1. orthorhombic SrNb<sub>8</sub>O<sub>14</sub> (#55): r2SCAN, harmonic lowest optical phonon at Γ (negative if imaginary) by r2SCAN 43 cm⁻¹, highest phonon at Γ without the LO shift by r2SCAN 749 cm⁻¹, lowest phonon among the waves that double the cell (negative if imaginary) by r2SCAN 44 cm⁻¹, most imaginary phonon (negative, or 0 if there is none) by r2SCAN 0 cm⁻¹, top of the phonon spectrum by r2SCAN 760 cm⁻¹, mean phonon frequency by r2SCAN 350 cm⁻¹
2. Nb3AlC2 (P63/mmc), element: Al: r2SCAN, harmonic lowest optical phonon at Γ (negative if imaginary) by r2SCAN 65 cm⁻¹, highest phonon at Γ without the LO shift by r2SCAN 637 cm⁻¹, lowest phonon among the waves that double the cell (negative if imaginary) by r2SCAN 41 cm⁻¹, most imaginary phonon (negative, or 0 if there is none) by r2SCAN 0 cm⁻¹, top of the phonon spectrum by r2SCAN 658 cm⁻¹, mean phonon frequency by r2SCAN 348 cm⁻¹
3. tetragonal Hf<sub>3</sub>Se<sub>2</sub> (#139): r2SCAN+D4, harmonic lowest optical phonon at Γ (negative if imaginary) by r2SCAN 72 cm⁻¹, highest phonon at Γ without the LO shift by r2SCAN 195 cm⁻¹, lowest phonon among the waves that double the cell (negative if imaginary) by r2SCAN 22 cm⁻¹, most imaginary phonon (negative, or 0 if there is none) by r2SCAN 0 cm⁻¹, top of the phonon spectrum by r2SCAN 214 cm⁻¹, mean phonon frequency by r2SCAN 141 cm⁻¹
4. hexagonal Bi<sub>2</sub>Ge<sub>2</sub>Te<sub>5</sub> (#164): r2SCAN+D4, harmonic lowest optical phonon at Γ (negative if imaginary) by r2SCAN -59 cm⁻¹, highest phonon at Γ without the LO shift by r2SCAN 158 cm⁻¹, lowest phonon among the waves that double the cell (negative if imaginary) by r2SCAN -51 cm⁻¹, most imaginary phonon (negative, or 0 if there is none) by r2SCAN -59 cm⁻¹, top of the phonon spectrum by r2SCAN 158 cm⁻¹
5. tetragonal Zr<sub>6</sub>Pb<sub>2</sub>O (#128): r2SCAN, harmonic lowest optical phonon at Γ (negative if imaginary) by r2SCAN 51 cm⁻¹, highest phonon at Γ without the LO shift by r2SCAN 414 cm⁻¹, lowest phonon among the waves that double the cell (negative if imaginary) by r2SCAN 25 cm⁻¹, most imaginary phonon (negative, or 0 if there is none) by r2SCAN 0 cm⁻¹, top of the phonon spectrum by r2SCAN 418 cm⁻¹, mean phonon frequency by r2SCAN 159 cm⁻¹
6. trigonal BiTiRuO<sub>6</sub> (#149): harmonic phonons (r2SCAN, with PBEsol+U's Born charges) lowest optical phonon at Γ (negative if imaginary) by r2SCAN 70 cm⁻¹, highest phonon at Γ without the LO shift by r2SCAN 665 cm⁻¹, lowest phonon among the waves that double the cell (negative if imaginary) by r2SCAN 45 cm⁻¹, most imaginary phonon (negative, or 0 if there is none) by r2SCAN 0 cm⁻¹, top of the phonon spectrum by r2SCAN 682 cm⁻¹, mean phonon frequency by r2SCAN 342 cm⁻¹
7. monoclinic LiCuSnO<sub>4</sub> (#12): harmonic phonons (r2SCAN, with PBEsol+U's Born charges) lowest optical phonon at Γ (negative if imaginary) by r2SCAN 108 cm⁻¹, highest phonon at Γ without the LO shift by r2SCAN 653 cm⁻¹, lowest phonon among the waves that double the cell (negative if imaginary) by r2SCAN 68 cm⁻¹, most imaginary phonon (negative, or 0 if there is none) by r2SCAN 0 cm⁻¹, top of the phonon spectrum by r2SCAN 666 cm⁻¹, mean phonon frequency by r2SCAN 374 cm⁻¹
8. tetragonal BiCu<sub>16</sub>B<sub>15</sub>Se<sub>32</sub> (#82): r2SCAN, harmonic lowest optical phonon at Γ (negative if imaginary) by r2SCAN 26 cm⁻¹, highest phonon at Γ without the LO shift by r2SCAN 616 cm⁻¹, lowest phonon among the waves that double the cell (negative if imaginary) by r2SCAN 15 cm⁻¹, most imaginary phonon (negative, or 0 if there is none) by r2SCAN 0 cm⁻¹, top of the phonon spectrum by r2SCAN 618 cm⁻¹, mean phonon frequency by r2SCAN 244 cm⁻¹
9. orthorhombic Y<sub>3</sub>Co<sub>2</sub>Si<sub>7</sub> (#65): r2SCAN, harmonic lowest optical phonon at Γ (negative if imaginary) by r2SCAN -67 cm⁻¹, highest phonon at Γ without the LO shift by r2SCAN 439 cm⁻¹, lowest phonon among the waves that double the cell (negative if imaginary) by r2SCAN -244 cm⁻¹, most imaginary phonon (negative, or 0 if there is none) by r2SCAN -244 cm⁻¹, top of the phonon spectrum by r2SCAN 449 cm⁻¹
10. SbSe (Cmce): r2SCAN+D4, harmonic lowest optical phonon at Γ (negative if imaginary) by r2SCAN 19 cm⁻¹, highest phonon at Γ without the LO shift by r2SCAN 222 cm⁻¹, lowest phonon among the waves that double the cell (negative if imaginary) by r2SCAN 10 cm⁻¹, most imaginary phonon (negative, or 0 if there is none) by r2SCAN 0 cm⁻¹, top of the phonon spectrum by r2SCAN 235 cm⁻¹, mean phonon frequency by r2SCAN 115 cm⁻¹
11. CsLaCdSe3 (Cmcm): r2SCAN, harmonic lowest optical phonon at Γ (negative if imaginary) by r2SCAN 30 cm⁻¹, highest phonon at Γ without the LO shift by r2SCAN 198 cm⁻¹, lowest phonon among the waves that double the cell (negative if imaginary) by r2SCAN 10 cm⁻¹, most imaginary phonon (negative, or 0 if there is none) by r2SCAN 0 cm⁻¹, top of the phonon spectrum by r2SCAN 208 cm⁻¹, mean phonon frequency by r2SCAN 104 cm⁻¹
12. monoclinic In<sub>17</sub>Al<sub>18</sub>BP<sub>36</sub> (#6), element: B: r2SCAN, harmonic lowest optical phonon at Γ (negative if imaginary) by r2SCAN 59 cm⁻¹, highest phonon at Γ without the LO shift by r2SCAN 545 cm⁻¹, lowest phonon among the waves that double the cell (negative if imaginary) by r2SCAN 60 cm⁻¹, top of the phonon spectrum by r2SCAN 546 cm⁻¹, mean phonon frequency by r2SCAN 262 cm⁻¹, ratio of the lowest phonon gap's upper edge to its lower (1 if there is no gap) by r2SCAN 1.03
13. triclinic Ca<sub>16</sub>Sn<sub>15</sub>SiO<sub>48</sub> (#2): r2SCAN, harmonic lowest optical phonon at Γ (negative if imaginary) by r2SCAN 95 cm⁻¹, highest phonon at Γ without the LO shift by r2SCAN 745 cm⁻¹, lowest phonon among the waves that double the cell (negative if imaginary) by r2SCAN 73 cm⁻¹, most imaginary phonon (negative, or 0 if there is none) by r2SCAN 0 cm⁻¹, top of the phonon spectrum by r2SCAN 745 cm⁻¹, mean phonon frequency by r2SCAN 342 cm⁻¹
14. t-LaVO<sub>4</sub>: r2SCAN, harmonic lowest optical phonon at Γ (negative if imaginary) by r2SCAN 84 cm⁻¹, highest phonon at Γ without the LO shift by r2SCAN 884 cm⁻¹, lowest phonon among the waves that double the cell (negative if imaginary) by r2SCAN 33 cm⁻¹, most imaginary phonon (negative, or 0 if there is none) by r2SCAN 0 cm⁻¹, top of the phonon spectrum by r2SCAN 942 cm⁻¹, mean phonon frequency by r2SCAN 368 cm⁻¹ [expt.: LaVO4 (P21/c): highest zone-centre phonon = 882 cm⁻¹ (single crystal, polarized Raman)]
15. monoclinic Sc<sub>5</sub>HfN<sub>5</sub> (#12), element: N: r2SCAN, harmonic lowest optical phonon at Γ (negative if imaginary) by r2SCAN 172 cm⁻¹, highest phonon at Γ without the LO shift by r2SCAN 582 cm⁻¹, lowest phonon among the waves that double the cell (negative if imaginary) by r2SCAN 95 cm⁻¹, most imaginary phonon (negative, or 0 if there is none) by r2SCAN 0 cm⁻¹, top of the phonon spectrum by r2SCAN 619 cm⁻¹, mean phonon frequency by r2SCAN 355 cm⁻¹
16. tetragonal LaNiRuGe<sub>2</sub> (#129): r2SCAN, harmonic lowest optical phonon at Γ (negative if imaginary) by r2SCAN -31 cm⁻¹, highest phonon at Γ without the LO shift by r2SCAN 287 cm⁻¹, lowest phonon among the waves that double the cell (negative if imaginary) by r2SCAN -36 cm⁻¹, most imaginary phonon (negative, or 0 if there is none) by r2SCAN -36 cm⁻¹, top of the phonon spectrum by r2SCAN 287 cm⁻¹
17. Te2SeO7 (Pmn21): r2SCAN+rVV10, harmonic lowest optical phonon at Γ (negative if imaginary) by r2SCAN 50 cm⁻¹, highest phonon at Γ without the LO shift by r2SCAN 906 cm⁻¹, lowest phonon among the waves that double the cell (negative if imaginary) by r2SCAN 28 cm⁻¹, most imaginary phonon (negative, or 0 if there is none) by r2SCAN 0 cm⁻¹, top of the phonon spectrum by r2SCAN 933 cm⁻¹, mean phonon frequency by r2SCAN 369 cm⁻¹
18. cubic Pb<sub>8</sub>Ti<sub>7</sub>VO<sub>24</sub> (#221): harmonic phonons (r2SCAN, with PBEsol+U's Born charges) lowest optical phonon at Γ (negative if imaginary) by r2SCAN -221 cm⁻¹, highest phonon at Γ without the LO shift by r2SCAN 805 cm⁻¹, lowest phonon among the waves that double the cell (negative if imaginary) by r2SCAN -209 cm⁻¹, most imaginary phonon (negative, or 0 if there is none) by r2SCAN -221 cm⁻¹, top of the phonon spectrum by r2SCAN 805 cm⁻¹
19. orthorhombic PtGe<sub>2</sub> (#58): r2SCAN, harmonic lowest optical phonon at Γ (negative if imaginary) by r2SCAN 80 cm⁻¹, highest phonon at Γ without the LO shift by r2SCAN 253 cm⁻¹, lowest phonon among the waves that double the cell (negative if imaginary) by r2SCAN 46 cm⁻¹, most imaginary phonon (negative, or 0 if there is none) by r2SCAN 0 cm⁻¹, top of the phonon spectrum by r2SCAN 253 cm⁻¹, mean phonon frequency by r2SCAN 151 cm⁻¹
20. BiTeSe4 (P2/m): r2SCAN+rVV10, harmonic lowest optical phonon at Γ (negative if imaginary) by r2SCAN 43 cm⁻¹, highest phonon at Γ without the LO shift by r2SCAN 215 cm⁻¹, lowest phonon among the waves that double the cell (negative if imaginary) by r2SCAN 14 cm⁻¹, most imaginary phonon (negative, or 0 if there is none) by r2SCAN 0 cm⁻¹, top of the phonon spectrum by r2SCAN 216 cm⁻¹, mean phonon frequency by r2SCAN 105 cm⁻¹
21. tetragonal Ga<sub>2</sub>MoO<sub>6</sub> (#136): r2SCAN, harmonic lowest optical phonon at Γ (negative if imaginary) by r2SCAN 25 cm⁻¹, highest phonon at Γ without the LO shift by r2SCAN 842 cm⁻¹, lowest phonon among the waves that double the cell (negative if imaginary) by r2SCAN 6 cm⁻¹, most imaginary phonon (negative, or 0 if there is none) by r2SCAN 0 cm⁻¹, top of the phonon spectrum by r2SCAN 845 cm⁻¹, mean phonon frequency by r2SCAN 381 cm⁻¹
22. double perovskite Ba<sub>2</sub>CaTeO<sub>6</sub>: r2SCAN, harmonic lowest optical phonon at Γ (negative if imaginary) by r2SCAN 36 cm⁻¹, highest phonon at Γ without the LO shift by r2SCAN 745 cm⁻¹, lowest phonon among the waves that double the cell (negative if imaginary) by r2SCAN 78 cm⁻¹, most imaginary phonon (negative, or 0 if there is none) by r2SCAN 0 cm⁻¹, top of the phonon spectrum by r2SCAN 746 cm⁻¹, mean phonon frequency by r2SCAN 310 cm⁻¹ [expt.: highest zone-centre phonon = 748 cm⁻¹ (powder, Raman)]
23. monoclinic ZrNb<sub>5</sub>C<sub>4</sub> (#12): r2SCAN, harmonic lowest optical phonon at Γ (negative if imaginary) by r2SCAN 136 cm⁻¹, highest phonon at Γ without the LO shift by r2SCAN 687 cm⁻¹, lowest phonon among the waves that double the cell (negative if imaginary) by r2SCAN 33 cm⁻¹, most imaginary phonon (negative, or 0 if there is none) by r2SCAN 0 cm⁻¹, top of the phonon spectrum by r2SCAN 695 cm⁻¹, mean phonon frequency by r2SCAN 353 cm⁻¹
24. orthorhombic Ca<sub>23</sub>PbGe<sub>4</sub>O<sub>32</sub> (#65): r2SCAN, harmonic lowest optical phonon at Γ (negative if imaginary) by r2SCAN 55 cm⁻¹, highest phonon at Γ without the LO shift by r2SCAN 545 cm⁻¹, lowest phonon among the waves that double the cell (negative if imaginary) by r2SCAN 50 cm⁻¹, most imaginary phonon (negative, or 0 if there is none) by r2SCAN 0 cm⁻¹, top of the phonon spectrum by r2SCAN 592 cm⁻¹, mean phonon frequency by r2SCAN 313 cm⁻¹
25. chalcopyrite BeGeAs<sub>2</sub>: r2SCAN, harmonic lowest optical phonon at Γ (negative if imaginary) by r2SCAN 106 cm⁻¹, highest phonon at Γ without the LO shift by r2SCAN 542 cm⁻¹, lowest phonon among the waves that double the cell (negative if imaginary) by r2SCAN 78 cm⁻¹, most imaginary phonon (negative, or 0 if there is none) by r2SCAN 0 cm⁻¹, top of the phonon spectrum by r2SCAN 546 cm⁻¹, mean phonon frequency by r2SCAN 264 cm⁻¹
26. tetragonal Bi<sub>2</sub>OSe<sub>2</sub> (#129): r2SCAN+D4, harmonic lowest optical phonon at Γ (negative if imaginary) by r2SCAN 14 cm⁻¹, highest phonon at Γ without the LO shift by r2SCAN 439 cm⁻¹, lowest phonon among the waves that double the cell (negative if imaginary) by r2SCAN 8 cm⁻¹, most imaginary phonon (negative, or 0 if there is none) by r2SCAN 0 cm⁻¹, top of the phonon spectrum by r2SCAN 480 cm⁻¹, mean phonon frequency by r2SCAN 145 cm⁻¹
27. monoclinic Ti<sub>3</sub>NbC (#12): r2SCAN, harmonic lowest optical phonon at Γ (negative if imaginary) by r2SCAN 105 cm⁻¹, highest phonon at Γ without the LO shift by r2SCAN 641 cm⁻¹, lowest phonon among the waves that double the cell (negative if imaginary) by r2SCAN 72 cm⁻¹, most imaginary phonon (negative, or 0 if there is none) by r2SCAN 0 cm⁻¹, top of the phonon spectrum by r2SCAN 641 cm⁻¹, mean phonon frequency by r2SCAN 272 cm⁻¹
28. ZnZr4N3 (P63/mmc): r2SCAN, harmonic lowest optical phonon at Γ (negative if imaginary) by r2SCAN 40 cm⁻¹, highest phonon at Γ without the LO shift by r2SCAN 526 cm⁻¹, lowest phonon among the waves that double the cell (negative if imaginary) by r2SCAN 25 cm⁻¹, most imaginary phonon (negative, or 0 if there is none) by r2SCAN 0 cm⁻¹, top of the phonon spectrum by r2SCAN 526 cm⁻¹, mean phonon frequency by r2SCAN 288 cm⁻¹
29. cubic AgAl<sub>5</sub>O<sub>8</sub> (#216): r2SCAN+rVV10, harmonic lowest optical phonon at Γ (negative if imaginary) by r2SCAN 141 cm⁻¹, highest phonon at Γ without the LO shift by r2SCAN 895 cm⁻¹, lowest phonon among the waves that double the cell (negative if imaginary) by r2SCAN 29 cm⁻¹, most imaginary phonon (negative, or 0 if there is none) by r2SCAN 0 cm⁻¹, top of the phonon spectrum by r2SCAN 895 cm⁻¹, mean phonon frequency by r2SCAN 447 cm⁻¹
30. triclinic MnTaO<sub>4</sub> (#2): harmonic phonons (r2SCAN, with PBEsol+U's Born charges) lowest optical phonon at Γ (negative if imaginary) by r2SCAN 105 cm⁻¹, highest phonon at Γ without the LO shift by r2SCAN 807 cm⁻¹, lowest phonon among the waves that double the cell (negative if imaginary) by r2SCAN 70 cm⁻¹, most imaginary phonon (negative, or 0 if there is none) by r2SCAN 0 cm⁻¹, top of the phonon spectrum by r2SCAN 823 cm⁻¹, mean phonon frequency by r2SCAN 380 cm⁻¹
31. Cu8Ga7SbO16 (C2/m): r2SCAN, harmonic lowest optical phonon at Γ (negative if imaginary) by r2SCAN -86 cm⁻¹, highest phonon at Γ without the LO shift by r2SCAN 712 cm⁻¹, lowest phonon among the waves that double the cell (negative if imaginary) by r2SCAN -83 cm⁻¹, most imaginary phonon (negative, or 0 if there is none) by r2SCAN -86 cm⁻¹, top of the phonon spectrum by r2SCAN 749 cm⁻¹
32. rhombohedral Sb<sub>14</sub>Te<sub>13</sub>S<sub>8</sub> (#148): r2SCAN+rVV10, harmonic lowest optical phonon at Γ (negative if imaginary) by r2SCAN 16 cm⁻¹, highest phonon at Γ without the LO shift by r2SCAN 241 cm⁻¹, top of the phonon spectrum by r2SCAN 241 cm⁻¹